Calculated properties

PBEsol run on IrCu, (100) slab, film thickness ~11 Å, {111}-oriented with respect to the parent cubic axes, Al in place of the outermost Cu finished: computed bandgap energy = 0.00 eV
PBEsol run on Y6CoBi2 in P-62m finished: computed bandgap energy = 0.00 eV
HSEsol+SOC run on Hf3Zr2S2Se8 in Cm, two-dimensional (2D) nanosheet, 1L finished: computed minimum direct band gap = 1.207 eV
r2SCAN run on Al4Nb3C6 in R-3m, Mn substituting for Nb (site 2 of 2), 1 in 12 finished: near-Fermi-level density of states (DOS, window half-width ≈ 0.4 eV) = 0.223 states/eV per atom, degree of spin polarisation around EF = 13.45 %, total magnetization of the cell = 4.37 μ_B, maximum site-projected spin moment = 3.712 μ_B
r2SCAN run on ScZr3Ru4 in R-3m finished: near-Fermi-level density of states (DOS, window half-width ≈ 0.2 eV) = 0.279 states/eV per atom
MEAM (force field) run on Pt3Ni7 in C2/m finished: bulk modulus = 211 GPa
PBEsol run on perovskite YVO3 in Pnma, (100) face, film thickness 11.2 Å finished: computed bandgap energy = 0.00 eV; vs lab value: bulk YVO3 (orthorhombic distorted perovskite, Pnma): band gap = 1.6 eV (single crystal, spectroscopic ellipsometry)
PBEsol run on Al5P2As2Sb in Cm, (010) face, film thickness 4.0 Å finished: ionization potential = 5.62 eV
r2SCAN+D3(BJ) run on HfZrPtS6 in P3m1, N-for-S substitution (N(S)) (site 5 of 6), sublattice concentration 1/24 finished: computed maximum gap around the Fermi energy = 0.858 eV, computed HOMO-LUMO gap = 0.858 eV
SCAN+rVV10 run on InAl3P2Sb2 in P3m1, (11-20) face, film thickness 6.3 Å finished: ionization potential = 5.36 eV
HISS+SOC run on MgPtIn, (110) slab, thickness ≈ 11 Å, Cd substituted for the outermost In finished: computed bandgap energy = 0.00 eV
SOGGA run on MgLu2TiO6 in P21/c, (010) face, film thickness 8.3 Å finished: E_vac − E_CBM = 2.73 eV
r2SCAN run on Nb3Ir in Pm-3n, Al-for-Nb substitution (Al(Nb)), sublattice concentration 1/24 finished: near-Fermi-level density of states (DOS, window half-width ≈ 0.4 eV) = 0.646 states/eV per atom
r2SCAN run on SrSbO2Cl in Cmcm, (100) face, film thickness 5.6 Å finished: ionization potential = 6.41 eV
r2SCAN run on Hf2NbAg in P4/mmm finished: a-axis lattice constant = 3.382 angstrom, c = 6.901 angstrom, density ρ = 11.73 g/cc, mean NN distance = 2.929 angstrom, min. internuclear distance = 2.908 angstrom
HSE06 run on ScZrZn2 in Fm-3m, (110) face, film thickness 4.7 Å (remark: doubtful) finished: near-Fermi-level density of states (DOS, window half-width ≈ 0.2 eV) = 0.716 states/eV per atom
r2SCAN run on Ag2S in P212121, (001) surface, 10.6 Å film finished: mean NN distance = 2.511 angstrom, slab thickness between the outermost nuclei = 10.60 angstrom, min. internuclear distance = 2.340 angstrom
HISS run on Ruddlesden–Popper Sr3Ti2O7 in I4/mmm, Ir-for-Sr substitution (Ir(Sr)) (9-fold site), sublattice concentration 1/12 finished: computed maximum gap around the Fermi energy = 2.966 eV, computed HOMO-LUMO gap = 2.966 eV, total magnetization of the cell = 1 μ_B, maximum site-projected spin moment = 0.606 μ_B; vs lab value: undoped Sr3Ti2O7 (I4/mmm): optical gap = 3.22 eV (taken as an indirect gap, at an unstated temperature, by photocurrent spectroscopy)
r2SCAN run on Sc6SiSe3S2 in C2/m, Bi-for-Sc substitution (Bi(Sc)) (site 2 of 2), sublattice concentration 1/18 (remark: doubtful: the result may have an error that comes from the set-up or the analysis) finished: mean dopant–neighbour distance over the 6 closest atoms = 2.954 angstrom
r2SCAN+D4 run on GaAl4As5 in I-4m2, (100) surface, 4.0 Å film finished: ionization potential = 5.82 eV
HISS run on W2Mo3S6Se4 in Cm, neutral W monovacancy (V(W)) (next to 3 S and 3 Se), 30-atom supercell finished: computed HOMO-LUMO gap = 0.144 eV, maximum site-projected spin moment = 0.356 μ_B
mBEEF run on γ-H4NI, S-for-I substitution (S(I)), sublattice concentration 1/8 finished: total magnetization of the cell = 1.001 μ_B, maximum site-projected spin moment = 0.494 μ_B
OFR2 run on β-HgS, Pd-for-Hg substitution (Pd(Hg)), sublattice concentration 1/16 (remark: doubtful: the moment doesn't fit the electron count, so bands are partly filled on this k-mesh) finished: computed HOMO-LUMO gap = 0.000 eV
PBEsol run on Ca2PdPtAu2Al4 in Amm2 finished: near-Fermi-level density of states (DOS, window half-width ≈ 0.4 eV) = 0.477 states/eV per atom, polycrystalline shear modulus in the Voigt-Reuss-Hill approximation = 22.86 GPa, E_VRH = 63.36 GPa, highest zone-center phonon frequency of the computed cell = 359.9 1/cm, alloy formation enthalpy from the I4mm parent compounds CaPtAuAl2 and CaPdAuAl2 = -0.594 meV per atom, Poisson's ratio (Voigt–Reuss–Hill average) = 0.386
mBEEF run on ZrTiO4 in Pmn21 finished: heat of formation = -3.44 eV atom⁻¹; vs lab value: ZrTiO4 (alloy, Pbcn): formation enthalpy = -2024 kJ/mol (298 K, oxide-melt solution calorimetry)
PBEsol run on In2Ga4PAs5 in Cm, neutral As vacancy (site 5 of 5), 36-atom cell, from the pure elements finished: defect formation energy = 2.60 eV
PBEsol run on Hf2MnIr in P4/mmm, (110) face, film thickness 9.0 Å finished: net spin moment = 0.31 μB/atom
HSE06 run on MgBeZn2Te4 in P3m1 finished: average electron effective mass = 0.16 mₑ
HSE06 run on chalcopyrite CuInS2 in I-42d, Sb substituting for Cu, 1 in 8 finished: computed maximum gap around the Fermi energy = 0.990 eV, computed HOMO-LUMO gap = 0.990 eV; vs lab value: undoped CuInS2 (tetragonal, I-42d): band gap = 1.5 eV (direct)
HSE06 run on La2InGe2 in P4/mbm finished: heat of formation = -0.87 eV atom⁻¹
PET-MAD-S 1.6 (machine-learned potential) run on Pb6S2Se3Te in P3m1, neutral Pb monovacancy (V(Pb)) (site 6 of 6), 36-atom cell, μi = μi(pure element) finished: defect formation energy = 1.30 eV
r2SCAN run on CaMg3O4 in Cmmm, Na-for-Ca substitution (Na(Ca)), sublattice concentration 1/6 finished: a-axis lattice constant = 6.174 angstrom, b = 8.731 angstrom, c = 3.079 angstrom, mean dopant–neighbour distance over the 6 closest atoms = 2.277 angstrom, atomic volume change ΔΩ/Ω0 = -0.813 %